First-principles data

Within GGA-PBE, SnSi3O8 (C2, No. 5) is found to have a mean atomic volume of 16.4 Å³ per atom. Ge2SiC (R3m, No. 160) (3 GPa) was studied in CHGNet 0.3.0 (machine-learned potential), where its mean atomic volume equals 15.1 Å³ per atom. Within GGA-PBE, YScAlN3 (Imm2, No. 44) is found to have a mean atomic volume of 11.8 Å³ per atom. Within GGA-PBE, Ga5N2As3 (I-4m2, No. 119) is found to have a mean atomic volume of 18.7 Å³ per atom. In experiments on GaSe (P63/mmc), the volume is 24.24 Å³/atom (diffraction). β-GaSe (P63/mmc) was studied in PBE+D3, where its mean atomic volume equals 25.1 Å³ per atom. In the lab, K3Sb (P63/mmc) at ambient pressure shows a volume of 42.02 Å³/atom (diffraction). Within r²SCAN, hexagonal K3Sb (4 GPa) is found to have a mean atomic volume of 35.3 Å³ per atom. Within GGA-PBEsol, Ag2CuSn (Pmm2, No. 25) is found to have a mean atomic volume of 16.8 Å³ per atom. Within GGA-PBE, AgPd6AuSn4 (P-3m1, No. 164) is found to have a mean atomic volume of 17.8 Å³ per atom.